| Formula | Space group | System | measured | Method | Remark | Result |
|---|---|---|---|---|---|---|
| tetragonal Au₄MnHf(101) slab | P4/mmm, #123 | film thickness 9.6 Å | - | BLYP | - | density of states N(E) averaged over approximately E_F ± 0.2 eV 0.600 states/eV per atom; degree of spin polarisation around E_F -19.41 %; largest atomic spin magnetic moment 3.990 μ_B |
| Ti4InSnC2 | P-6m2 | - | - | HSE06 | - | calculated E_gap 0.00 eV |
| monoclinic ZnCdSe₂ | C2, #5 | neutral interstitial zinc, supercell of 36 atoms | undoped ZnCdSe2 (alloy, F-43m): band gap = 2.1 eV (experimental value quoted from Adachi's 2009 compilation) | r²SCAN+D3(BJ)-ATM | - | calculated largest spacing between adjacent energy levels near the Fermi level 0.539 eV; calculated highest occupied to lowest unoccupied eigenvalue gap 0.000 eV |
| rhombohedral TiHf₅N₆ | R32, #155 | neutral hafnium vacancy (site 2 of 2), supercell of 48 atoms | - | vdW-DF2 | - | density of states N(E) averaged over approximately E_F ± 0.4 eV 0.298 states/eV per atom |
| cubic NbAlSr₂O₆ | Fm3̄m, #225 | tantalum substitutional on strontium, 1 of 8 replaced | - | HSE06 | doubtful: the result may have an error that comes from the set-up or the analysis | mean dopant–neighbour distance over the 12 closest atoms 2.626 Å |
| cubic GaCoRuGe(110) slab | F4̄3m, #216 | film thickness 10.4 Å | - | HSE06 | - | calculated E_gap 0.00 eV |
| trigonal Rh₂Te | P31m, #157 | neutral tellurium vacancy (site 1 of 2), supercell of 27 atoms | - | r2SCAN | - | density of states N(E) averaged over approximately E_F ± 0.4 eV 0.948 states/eV per atom |
| tetragonal HfGeO₄ | I4₁/amd, #141 | neutral hydrogen interstitial, supercell of 36 atoms | - | TM | - | calculated largest spacing between adjacent energy levels near the Fermi level 2.841 eV; calculated highest occupied to lowest unoccupied eigenvalue gap 0.611 eV |
| Sn2Si3Ge2C | Pm | - | - | PET-OMat-S (machine-learned potential) | - | cell volume per atom 21.7 Å^3/atom |
| Ga2Al2P3As | P1 | neutral As-on-P antisite (site 5 of 6), 32-atom cell, from the pure elements | - | LDA | doubtful: it includes the strain energy of another functional's geometry | E_f 0.18 eV |
| rhombohedral SnCuAu₄Mg₂ | R3̄m, #166 | neutral gold vacancy (14-fold site), supercell of 32 atoms | - | PBEsol | - | density of states N(E) averaged over approximately E_F ± 0.4 eV 0.292 states/eV per atom |
| hexagonal BiSnTi₄N₂ | P6̄m2, #187 | antimony substitutional on bismuth, 1 of 4 replaced | - | rev-vdW-DF2 | - | density of states N(E) averaged over approximately E_F ± 0.4 eV 0.607 states/eV per atom |